DFT results

With HSE06@PBE, we obtain for antifluorite potassium sulfide (P = 2 GPa) a computed smallest direct gap of 3.939 eV.
Calculations on BrKO3 (No. 160) with SCAN yield a computed smallest direct gap of 4.058 eV.
With DFT-PBEsol, we obtain for wurtzite gallium nitride (No. 186) (+0.75% biaxial strain parallel to (0001)) a computed smallest direct gap of 1.837 eV. Experimentally, unstrained GaN (P63mc) has a band gap of 3.45 eV (298 K, direct).
Calculations on C2SiTi (No. 115) (-0.8% biaxial strain parallel to (110)) with DFT-r2SCAN yield a computed smallest direct gap of 0.879 eV.
With DFT-PBE, we obtain for GaAlN2 (R3m) (+0.5% uniaxial strain along [1-100]) a computed smallest direct gap of 2.472 eV.
Calculations on AlBGa2N4 (No. 111) with PBE0@PBE yield a computed smallest direct gap of 4.971 eV.
With AM05, we obtain for wurtzite AlN (P63mc) (-0.75% biaxial strain in the (0001) plane) a computed smallest direct gap of 4.399 eV. As measured, unstrained AlN (wurtzite, P63mc) has a band gap of 6.2 eV (298 K).
Calculations on CdS3Zn2 (No. 119) with revPBE yield a computed smallest direct gap of 1.802 eV.
With PBEsol+D3, we obtain for 2H-zinc sulfide (+3% biaxial strain parallel to (0001)) a computed smallest direct gap of 1.956 eV. In experiments on unstrained ZnS (2H, P63mc), the band gap is 3.91 eV (2 K, gap at Gamma).
With GW (G₀W₀@PBE), we obtain for zinc-blende CdTe (F-43m) (+1% biaxial strain in the (001) plane) a computed smallest direct gap of 1.348 eV. In experiments on unstrained CdTe (zinc blende, F-43m), the band gap is 1.5 eV.
Calculations on cubic barium fluoride (-2% biaxial strain parallel to (111)) with RPBE yield a computed smallest direct gap of 6.801 eV. In the lab, unstrained BaF2 (fluorite, Fm-3m) shows a smallest direct gap of 11.0 eV (single crystal, Γ15-Γ1 interband transition, above exciton peak, reflection spectra).
Calculations on rock-salt sodium bromide (+2% biaxial strain parallel to (111)) with DFT-r2SCAN yield a computed smallest direct gap of 4.847 eV. In experiments on unstrained NaBr (rock-salt, Fm-3m), the band gap is 7.5 eV (approximate).
Calculations on zinc-blende lithium iodide (No. 216) with DFT-HSE06 yield a computed smallest direct gap of 5.503 eV. In experiments on LiI (Fm-3m), the optical gap is 5.94 eV (lowest exciton peak).
With DFT (LDA), we obtain for 2H-SnS2 (P-3m1) (-0.5% biaxial strain in the (0001) plane) a computed smallest direct gap of 1.742 eV. When unstrained SnS2 (CdI2 type, P-3m1) is measured, the smallest direct gap is 2.88 eV (single crystal, forbidden direct transitions, optical absorption).
Calculations on A-type lanthanum oxide (+2.4% biaxial strain parallel to (0001)) with HSE06@PBE yield a computed smallest direct gap of 5.842 eV. When La2O3 (C-form, Ia-3) is measured, the optical gap is 5.6 eV (film, onset of strong absorption, UV absorption edge).
With GLLB-SC, we obtain for B3N2As (I-4m2) (+0.8% biaxial strain in the (001) plane) a computed smallest direct gap of 1.713 eV.